Calculated properties

- Ta5VRhNi (space group Pmm2, #25): PBEsol length of lattice vector a 5.037 angstrom, b-axis lattice constant 5.054 angstrom, lattice constant c 4.957 angstrom, density ρ 14.70 g cm⁻³, mean distance to the closest neighbouring atom 2.567 angstrom
- ReTe2Cl12 (space group P-1, #2), +2.4% axial strain in the [001] direction: r2SCAN+rVV10 length of lattice vector a 6.431 angstrom, b-axis lattice constant 6.910 angstrom, lattice constant c 10.81 angstrom, density ρ 3.539 g cm⁻³, mean distance to the closest neighbouring atom 2.346 angstrom, distance from rhenium to the closest atom in its first coordination shell 2.356 angstrom
- Ni (space group Fm-3m): PBEsol length of lattice vector a 3.463 angstrom, density ρ 9.387 g cm⁻³, mean distance to the closest neighbouring atom 2.449 angstrom, shortest distance between nickel and a neighbouring atom 2.449 angstrom; vs experimental value: a = 3.524 Å (fcc), density = 8.91 g/cm³ (fcc, 298 K)
- NiWO4 (space group P2/c, #13), +1.5% axial strain in the [010] direction: HSE06 length of lattice vector a 4.590 angstrom, b-axis lattice constant 5.759 angstrom, lattice constant c 4.900 angstrom, density ρ 7.859 g cm⁻³, mean distance to the closest neighbouring atom 1.873 angstrom, distance from oxygen to the closest atom in its first coordination shell 1.797 angstrom; vs experimental value: NiWO4 (P2/c): a = 4.599, b = 5.664, c = 4.91 Å (powder X-ray diffraction, on the paper's own axes)